Simulation summary

At the MS2 level, Co2BeGa (Fm-3m) (remark: doubtful) shows a density of states within about 0.2 eV of the Fermi level of 0.314 states/eV per atom.

According to WC, Li2InSi (P63/mmc) (at 2 GPa) has a density of states within about 0.2 eV of the Fermi level of 0.475 states/eV per atom.

According to LDA, NaTl-type LiIn has a density of states within about 0.2 eV of the Fermi level of 0.231 states/eV per atom and a mean Fermi velocity of 5.787 10⁵ m/s.

According to LDA, CoTi2Al (R3m) has a density of states within about 0.2 eV of the Fermi level of 1.029 states/eV per atom, a mean Fermi velocity of 1.873 10⁵ m/s and a largest spin moment on one atom of 0.068 μB.

According to PBE, FePt (Pm-3m) (remark: not the ground state) has a density of states within about 0.2 eV of the Fermi level of 1.395 states/eV per atom, a mean Fermi velocity of 3.040 10⁵ m/s, a spin polarisation near the Fermi level of -81.07 % and a largest spin moment on one atom of 3.097 μB. When FePt (CuAuI type, P4/mmm) is measured, the ordered moment is 2.8 μB (for Fe, 300 K, atomically ordered).

According to PBE, Pb2GaVO6 (P4/mmm) (at 4 GPa) (remark: doubtful: the k-mesh, or the interpolation on it, may be too coarse) has a density of states within about 0.2 eV of the Fermi level of 0.046 states/eV per atom.

According to PBE, TiV (Pmmn) (lattice fixed to that of TiTa) has a density of states within about 0.2 eV of the Fermi level of 1.591 states/eV per atom.

At the LDA level, VPtS₂Se₂ (P3m1) shows a density of states within about 0.2 eV of the Fermi level of 0.460 states/eV per atom, a spin polarisation near the Fermi level of 68.77 % and a largest spin moment on one atom of 1.171 μB.

According to PBE, YNi₂Si₂ (I4/mmm) has a density of states within about 0.2 eV of the Fermi level of 0.624 states/eV per atom.

At the PBE level, Sr2HfLaO6 (Fm-3m) shows a density of states within about 0.2 eV of the Fermi level of 0.612 states/eV per atom.

According to PBEsol, cubic LaFeO₃ (Pm3̄m) (pressurized to 2 GPa) has a density of states within about 0.2 eV of the Fermi level of 0.422 states/eV per atom, a spin polarisation near the Fermi level of -50.95 % and a largest spin moment on one atom of 2.920 μB. When LaFeO3 (Pnma) at ambient pressure is measured, the ordered moment is 4 μB (for Fe, 290 K, neutron powder diffraction).

According to RPBE, PbHfH₆ (C2/m) has a density of states within about 0.2 eV of the Fermi level of 0.102 states/eV per atom.

At the WC level, CuGaOSe (R3m) (pressurized to 6 GPa) shows a density of states within about 0.2 eV of the Fermi level of 0.396 states/eV per atom and a mean Fermi velocity of 3.036 10⁵ m/s.

At the PBEsol level, ordered Sn₀.₂₅Ge₀.₇₅ (R3m) (uniaxial strain ε = -1.5% along [112̄0]) shows a density of states within about 0.2 eV of the Fermi level of 0.065 states/eV per atom, an energy relative to the unstrained cell of 1.625 meV/atom and a uniaxial stress, positive in tension of -1.343 GPa.

According to LDA, VSiC₂ (P6₃mc) (uniaxial strain ε = -0.75% along [11̄00]) has a density of states within about 0.2 eV of the Fermi level of 0.517 states/eV per atom.

At the LDA level, MnB₂ (P6/mmm) (+4.5% shear deformation between [112̄0] and [0001]) (remark: not the ground state) shows a density of states within about 0.2 eV of the Fermi level of 0.340 states/eV per atom, a mean Fermi velocity of 4.608 10⁵ m/s, a spin polarisation near the Fermi level of -0.21 % and a largest spin moment on one atom of 1.682 μB. In the lab, unstrained MnB2 (P6/mmm) shows an ordered moment of 2.6 μB (for Mn, by neutron diffraction).

At the PBEsol level, AuAg₃ (Cmmm) (+3.6% shear deformation between [010] and [100]) shows a density of states within about 0.2 eV of the Fermi level of 0.277 states/eV per atom.

According to PBEsol, Ni₂CoPtAl₄ (P4/mmm) (lattice fixed to that of Ru₂CoPtAl₄) has a density of states within about 0.2 eV of the Fermi level of 0.458 states/eV per atom, a spin polarisation near the Fermi level of 6.38 % and a largest spin moment on one atom of 0.392 μB.

According to PBEsol, ordered Hf₀.₄Ti₀.₆N (Immm) has a density of states within about 0.2 eV of the Fermi level of 0.367 states/eV per atom.

According to rVV10+SOC, HfNi₂Si₂ (I4/mmm) (under biaxial strain of +2% in the (001) plane) has a density of states within about 0.2 eV of the Fermi level of 0.483 states/eV per atom.

At the PBEsol+D3(BJ) level, Hg₂PBr (P3m1) shows a density of states within about 0.2 eV of the Fermi level of 0.271 states/eV per atom and a mean Fermi velocity of 6.745 10⁵ m/s.

At the revTPSS level, VTaCSi (R3m) shows a density of states within about 0.2 eV of the Fermi level of 0.885 states/eV per atom and a mean Fermi velocity of 3.499 10⁵ m/s.

At the r2SCAN level, Zr₃CN (R3̄) (+1.6% strain along the [0001] axis, no transverse cell relaxation) shows a density of states within about 0.2 eV of the Fermi level of 0.684 states/eV per atom, an energy relative to the unstrained cell of 4.047 meV/atom and a uniaxial stress, positive in tension of 5.445 GPa.

According to PBEsol, ordered Zr₀.₅Ti₀.₅Se₂ (R3̄m) has a density of states within about 0.2 eV of the Fermi level of 0.518 states/eV per atom.